LDA predicts that tetragonal BaO2 (I4/mmm) (at 5 GPa) has a CBM effective mass of 0.52 m0.
PET-OMAD-S (machine-learned potential) gives VZr$_2$CN$_2$ (I4mm) (remark: without LO-TO splitting) a highest-frequency Γ mode without LO–TO splitting of 670 cm-1.
PBEsol predicts that ZnCdSe$_2$ (P$\bar{4}$m2) (-3% uniaxial strain along [001]) (remark: doubtful) has a σ$_{uniaxial}$ (tensile > 0) of -0.960 GPa.
PBEsol gives TiYGe (P4/nmm) a Drude ħω_p (rms average over x, y and z) of 2.504 eV, an intraband plasma frequency ω$_p$ (E ∥ ab) of 2.820 eV, an intraband plasma energy for polarisation parallel to the c axis of 1.706 eV, a direction-averaged ρλ of 19.06 10⁻¹⁶ Ω m², a product of resistivity and electron mean free path in the ab plane of 15.19 10⁻¹⁶ Ω m² and an out-of-plane (c-axis) ρλ product of 38.87 10⁻¹⁶ Ω m².
PBEsol gives VNbN$_2$ (P$\bar{6}$m2) a product of resistivity and electron mean free path in the ab plane of 19.96 10⁻¹⁶ Ω m² and an out-of-plane (c-axis) ρλ product of 15.64 10⁻¹⁶ Ω m².
PBE+D3 gives ZnMgTe$_2$ (P$\bar{4}$m2) (+1% biaxial strain in the (001) plane) a computed direct gap E$_g$,dir of 1.438 eV.
PBE gives tetragonal TiPbO$_3$ (P4mm) (at 10 GPa) (remark: doubtful) a CBM effective mass of 0.71 m0.
PBE gives wurtzite SiGe (P63mc) (-2.4% biaxial strain in the (0001) plane) a CBM effective mass of 0.26 m0.
PBEsol gives Hf3GeO8 (Immm) an average distance between Hf and its 6 nearest neighbours of 2.070 Å.
PBEsol predicts that Au (Fm-3m) has a volumetric mass density of 19.24 g/cc, an average distance from each atom to its closest neighbor of 2.886 Å, an a-axis lattice constant of 4.081 Å and an average of the 12 shortest interatomic distances from the Au site of 2.886 Å. When it is measured, the density is 19.32 g/cm³ (cast) and a = 4.08 Å (fcc).
rVV10 predicts that LaKS$_2$ (R$\bar{3}$m) has a CBM effective mass of 0.65 m0.
PBE gives rosiaite-type PbSb$_2$O$_6$ a computed electronic band gap of 1.92 eV. Experimentally, PbSb2O6 (P-31m) has an optical gap of 3.54 eV (taking the edge as indirect, at an unstated temperature, by diffuse reflectance, on a powder).